## NaYS2 (sodium yttrium sulfide) in R-3m, (11-20) face, 6.0 Å film
PBE results
theoretical min. direct gap: 1.694 eV

## TiNiSi2 in P4/mmm, zirconium replacing titanium, 1 in 8
PBEsol results
ΔE_sub: 0.3 eV

## BaAu5 in P6/mmm
r²SCAN results
heat of formation: -0.4 eV atom⁻¹

## MgZnO2(010) surface in Pmc2_1, 16.8 Å film
PBEsol results
conduction band minimum below the vacuum level: 3.5 eV

## GeSSe in P2/m, sheet, 1 layer
PBE+D3(BJ) results
mean distance to the closest neighbouring atom: 2.469 Å
height difference Δz between the highest and lowest atoms: 3.091 Å
a: 3.508 Å
length of lattice vector b: 6.055 Å

## CdZnS2(11-20) surface in R3m, 4.0 Å film
PBE results
conduction band minimum below the vacuum level: 3.7 eV

## B2 ruthenium aluminide(110) surface in Pm-3m, 4.2 Å film
PBEsol results
workfunction: 4.8 eV

## SnPtS2Se2 in C2/m, freestanding sheet, 1 layer
rev-vdW-DF2 results
remark: doubtful: it includes the strain energy of another functional's geometry
heat of formation: -0.3 eV atom⁻¹

## 4H-silicon carbide in P6_3mc, neutral vacancy on the carbon sublattice (site 1 of 2), 72-atom cell
PBEsol results
remark: doubtful
net spin magnetic moment per cell: 2 μB

## HfCd, (110) film, about 9 Å thick ({100} on the underlying cubic axes), with Ga for the outermost Cd
r²SCAN results
workfunction: 3.9 eV

## MoTe2 (molybdenum ditelluride), freestanding sheet
HSE06 results
theoretical bandgap: 1.7 eV

## InGaSe2 in P3m1, sheet, 3 layers
r2SCAN+D3(BJ) results
remark: doubtful
VBM depth below vacuum: 6.0 eV

## NaBiS2 (sodium bismuth sulfide) in R-3m, (11-20) face, 8.0 Å film
PBE+D3(BJ) results
theoretical min. direct gap: 1.990 eV
lab value: NaBiS2 (alloy, Fm-3m): band gap = 1.4 eV (nanostructure, optical absorption)

## Rb2Pd3Se4 in Fddd
PBEsol results
a: 6.346 Å
length of lattice vector b: 11.08 Å
cell length c: 26.99 Å
mass density: 5.644 g/cm³
mean distance to the closest neighbouring atom: 2.709 Å
shortest interatomic distance d_min: 2.451 Å
lab value: a = 11.076 Å (Guinier X-ray powder diffraction, on the paper's own axes)

## K2HgO2 in I4/mmm, (110) surface, 8.3 Å film
PBEsol results
mean distance to the closest neighbouring atom: 2.230 Å
separation of the film's two opposite outermost atomic planes: 5.483 Å
shortest interatomic distance d_min: 1.981 Å

## GaAlAs2 in P3m1, (11-20) surface, 10.1 Å film
PBEsol results
theoretical min. direct gap: 1.503 eV